Computed values

[HSE06] GaAlAs2 [R3m]: calculated bandgap energy = 1.90 eV
[PET-OMat-S (machine-learned potential)] rhombohedral Co2Pd2Ni [R3m, no. 160]: bulk modulus K = 184 GPa
[PBEsol+D3(BJ)] Bi3Se4, freestanding sheet: DOS within ~0.2 eV of EF = 0.321 states/eV per atom
[PBEsol] rhombohedral ordered AgTa0.5Nb0.5O3 [R3, no. 146], +3.6% biaxial strain in the (0001) plane: unit-cell parameter a = 5.672 angstrom, cell parameter along the c axis = 13.31 angstrom, volumetric mass density = 7.866 g cm⁻³, average nearest-neighbour interatomic distance = 2.043 angstrom, d_min(Ag–first shell) = 2.493 angstrom, maximum first-shell bond length around silver = 2.502 angstrom
[PET-OMat-S (machine-learned potential)] orthorhombic Ba3ZrTi2O9 [Pmm2, no. 25], -0.8% uniaxial strain along [010]: volume = 14.1 Å³/atom
[CHGNet 0.3.0 (machine-learned potential)] orthorhombic BaZrO3 (BZO) [Cmmm, no. 65], on the lattice of PbZrO3: lowest ω_opt(Γ) (< 0 if imaginary) = 92.86 1/cm
[PBE+D4] tetragonal silver indium diselenide: lowest ω_opt(Γ) (< 0 if imaginary) = 17.41 1/cm
[HSE03] orthorhombic perovskite sodium metaantimonate, started as Pnma: calculated bandgap energy = 2.73 eV; vs measured: NaSbO3 (ilmenite, R-3): band gap 3.6 eV
[PBEsol] tetragonal Nb2HfCN2 [I4/mmm, no. 139]: volume = 11.0 Å³/atom
[r²SCAN] RhGe [Pnma], +1.6% uniaxial strain along [100]: maximum first-shell bond length around germanium = 2.872 angstrom, average lateral strain = -0.695 %
[rev-vdW-DF2] ZrMoTe4 [P-6m2], +4.5% biaxial strain in the (0001) plane (remark: doubtful): DOS within ~0.2 eV of EF = 0.322 states/eV per atom
[MACE-MPA-0 (machine-learned potential)] rhombohedral ordered Al0.5InGa0.5O3 [R3, no. 146]: volume = 11.0 Å³/atom
[PBE] orthorhombic ordered Ba0.5Sr0.5Hf0.5Ti0.5O3 [Pmmm, no. 47]: unit-cell parameter a = 4.109 angstrom, unit-cell parameter b = 5.764 angstrom, cell parameter along the c axis = 5.767 angstrom, volumetric mass density = 6.654 g cm⁻³, average nearest-neighbour interatomic distance = 2.183 angstrom, d_min(Hf–first shell) = 2.055 angstrom
[PET-OMat-S (machine-learned potential)] monoclinic PtPd2NiGe4 [Pm, no. 6]: bulk modulus K = 125 GPa
[PBE] Y2AlGaO6 [R3]: volumetric mass density = 5.122 g cm⁻³, average nearest-neighbour interatomic distance = 2.025 angstrom, unit-cell parameter a = 5.412 angstrom, cell parameter along the c axis = 14.21 angstrom, ⟨d⟩ from the Y site to its 6 NNs = 2.279 angstrom
[PBEsol] TiCoAl [P3m1]: volume = 13.9 Å³/atom
[SevenNet-0 (machine-learned potential)] HfSiO4 [I-4m2] (remark: without LO-TO splitting): highest optical phonon frequency at Γ = 757 1/cm; vs measured: HfSiO4 (I41/amd): highest zone-centre phonon 1018 cm⁻¹ (Raman spectroscopy)
[PBE+U] Ag3Fe2CoO6 [C2/m]: formation energy per atom = -1.16 eV per atom
[LDA] wurtzite boron monophosphide [P63mc, no. 186], +3% uniaxial strain along [11-20]: strain energy = 12.37 meV atom⁻¹, σ_uniaxial (tensile > 0) = 11.53 GPa
[rigid-ion Morse (force field)] MgZnO2 [C2/m], +1.5% biaxial strain in the (001) plane: volume = 9.5 Å³/atom
[GW (G0W0@PBE)] 2H-carborundum, +2% biaxial strain in the (11-20) plane: calculated direct gap Eg,dir = 4.869 eV; vs measured: unstrained SiC (3C, F-43m): smallest direct gap 6.0 eV (298 K)
[SevenNet-0 (machine-learned potential)] cubic gallium(III) nitride: volume = 11.7 Å³/atom; vs measured: GaN (P63mc): volume 11.52 Å³/atom (diffraction)
[r²SCAN] L10 ZnPd: DOS within ~0.2 eV of EF = 0.204 states/eV per atom, average Fermi velocity = 11.88 10⁵ m/s
[PBE] orthorhombic In2AlSbAs2 [Imm2, no. 44]: volume = 29.4 Å³/atom